Computed values

Formula, Space group, Case, Theory, Result, observed
AlCu, P-6m2, +1% uniaxial strain along [1-100], GGA-PBEsol, "density of states within about 0.2 eV of the Fermi level 0.247 states/eV per atom; mean Fermi velocity 8.249 10⁵ m/s; energy relative to the unstrained cell 0.168 meV/atom; uniaxial stress, positive in tension 0.821 GPa", -
Na3Sb, Pmm2, at 4 GPa, r2SCAN meta-GGA, volume 24.3 Å³ per atom, Na3Sb (P63/mmc) at ambient pressure: volume 29.48 Å³/atom (diffraction)
SnWO5, I4mm, -, PET-OMAD-S+D3(BJ) (machine-learned potential), lowest optical phonon at the zone centre (negative if imaginary) -158.2 cm⁻¹, -
skutterudite rhodium triantimonide, -, +1.2% biaxial strain in the (001) plane, MACE-MPA-0 (machine-learned potential), volume 26.1 Å³ per atom, unstrained RhSb3 (Im-3): volume 24.59 Å³/atom (diffraction)